Computed values

Calculations on Zn2TeSe in P3m1 with MACE-MPA-0 (machine-learned potential) yield a lowest optical phonon frequency at Γ (imaginary shown as negative) of 34.08 cm-1.

Calculations on Fe2CoPtB2 in Fmm2 with DFT-PBE yield a net magnetization of 0.84 μB/atom.

With PBE0@PBE, we obtain for Li2TaNbO6 in R-3 a theoretical energy gap of 5.40 eV.

With hybrid DFT (HSE06), we obtain for shandite Co3Sn2S2 (ε_biax = -0.5% in the (0001) plane) a highest spin moment of any atom of 0.512 μB. Experimentally, unstrained Co3Sn2S2 (rhombohedral shandite, R-3m) has an ordered moment of 0.3 μB (for Co, earlier transport measurements as cited).

With HSE06@PBE, we obtain for SnGeSSe in P21/m a theoretical minimum direct band gap of 1.242 eV.

Calculations on hexagonal CdSe with r2SCAN+D3(BJ) yield a mean atomic volume of 28.4 Å3/atom. Experiment gives it a volume of 28.05 Å³/atom (diffraction).

Calculations on FeGeSi in Ima2 ([001], [100] shear strain component = +5.4%) with DFT-PBE yield a net magnetization of 0.35 μB/atom.

With DFT-PBEsol, we obtain for VGe3 in Pm-3n (+1.5% uniaxial strain along [111], other dimensions held) a net magnetization of 0.39 μB/atom.

With DFT-PBEsol, we obtain for Al4PAs3 in Pmm2 (ε_biax = +3% in the (001) plane) a m_h* (harmonic average over directions) of 0.240 mₑ, an E_strain of 12.98 meV atom⁻¹ and a half-trace of the in-plane stress tensor (compression negative) of 3.042 GPa.

Calculations on ZrTiSiGe in Pm (at 4 GPa) with DFT-PBE yield a DOS near E_F (about ±0.2 eV) of 0.509 states/eV per atom.

With SevenNet-0 (machine-learned potential), we obtain for PbAl2SnO6 in R32 (remark: without LO-TO splitting) a highest Γ-point phonon frequency of 723 cm-1.

Calculations on MoSeTe in P-3m1 (-3.6% biaxial strain in (0001), no Poisson relaxation) with PBE+D3(BJ) yield a lowest optical phonon frequency at Γ (imaginary shown as negative) of 35.83 cm-1.

With DFT-PBEsol, we obtain for CaSrFeBiO6 in F-43m (4 GPa) a mean atomic volume of 12.7 Å3/atom.

Calculations on R8 Sn in R-3 with DFT-PBEsol yield a mean atomic volume of 30.2 Å3/atom. Experimentally, Sn (I41/amd) has a volume of 27.05 Å³/atom (diffraction).

With DFT-PBE, we obtain for Mg2GeSnO6 in Cc an E_f of -2.00 eV per atom.

With DFT-PBEsol, we obtain for Ba2TiRuO6 in Fm-3m (I4/m starting geometry) (remark: doubtful) a near-E_F spin polarization of -98.52 % and a highest spin moment of any atom of 1.052 μB.